* Cd2SnSe4 (space group I-42m): DFT-PBEsol m_h* (harmonic average over directions) 0.252 m0, G_H 12.60 GPa, Hill Young's modulus E_H 32.46 GPa, c11 35.28 GPa, c12 15.35 GPa, c13 23.51 GPa
* NbMo5 (space group Cmmm): r2SCAN+rVV10 density of states within about 0.2 eV of the Fermi energy 0.497 states/eV per atom
* Mn3Si (space group Pm-3n, no. 223), constrained to the Mo3Si lattice: HISS magnetic moment 2.99 μB/atom
* CsMgAgSe2 (space group Cmme, no. 67): SevenNet-0 (machine-learned potential) lowest optical phonon frequency at Γ (imaginary shown as negative) 22.91 1/cm
* Mg4CdZnO6 (space group Pm): DFT-PBEsol (remark: doubtful) m_h* (harmonic average over directions) 1.737 m0
* HfPdGa (space group P-6m2, no. 187): DFT-PBEsol bulk modulus K 148 GPa
* Sr6Pb2SO (space group Fm-3m): SOGGA11 v_t (polycrystal) 2.229 km/s, Debye temperature (elastic) 225.6 K
* Ba2ZnO2ClBr (space group I4mm, no. 107): DFT-r2SCAN lowest optical phonon frequency at Γ (imaginary shown as negative) 67.17 1/cm, one-third of the trace of the high-frequency dielectric tensor 3.801, static refractive index n(0) averaged over directions 1.950, extraordinary minus ordinary refractive index -0.036
* Ni2PtAg3Bi6 (space group R-3): r2SCAN+SOC computed energy band gap 0.00 eV
* ZnPbP2 (space group I-42d, no. 122), constrained to the ZnSnP2 lattice: DFT-PBEsol (remark: doubtful: the gap is so narrow that the bands may be crossed or inverted) computed min. direct gap 0.025 eV
* SnGe (space group Imm2), +3.38% shear strain between [010] and [100]: DFT-PBEsol computed energy band gap 0.00 eV
* Fe2NiPd (space group C2/m): DFT (LDA) magnetic moment 1.56 μB/atom
* ScZrN2 (space group P4/mmm, no. 123), uniaxially strained by -0.5% along [110]: DFT-HSE06 density of states within about 0.2 eV of the Fermi energy 0.184 states/eV per atom, ⟨v_F⟩ 10.50 10⁵ m/s, energy difference ΔE with respect to the unstrained lattice 0.374 meV atom⁻¹, σ_uniaxial (tensile > 0) -2.399 GPa
* CaIr2O6 (space group P-31m, no. 162), constrained to the BaIr2O6 lattice: DFT (LDA) density of states within about 0.2 eV of the Fermi energy 0.841 states/eV per atom, spin polarisation in the vicinity of the Fermi level 64.23 %, maximum local spin moment 0.423 μ_B
* Sc4YAl3N8 (space group R3m, no. 160): DFT-r2SCAN formation energy per atom -1.75 eV atom⁻¹
* NaNb3O8 (space group C2/c, no. 15): DFT-PBEsol atomic volume 12.2 Å3/atom; vs expt.: NaNb3O8 (Pmmn): volume = 14.05 Å³/atom (diffraction)